First-principles data

- CuAlSn2 (C2/m, #12): r2SCAN meta-GGA volume 24.4 Å³/atom
- In4C4PH12ClF12 (F-43m, #216): HSEsol volume 10.8 Å³/atom
- Sc5MgSi (P21/m, #11): r2SCAN meta-GGA volume 23.1 Å³/atom
- K2Na3SiP3 (P21/c, #14): LAK volume 23.1 Å³/atom [measured: K2Na3SiP3 (Pnma): volume = 25.05 Å³/atom (diffraction)]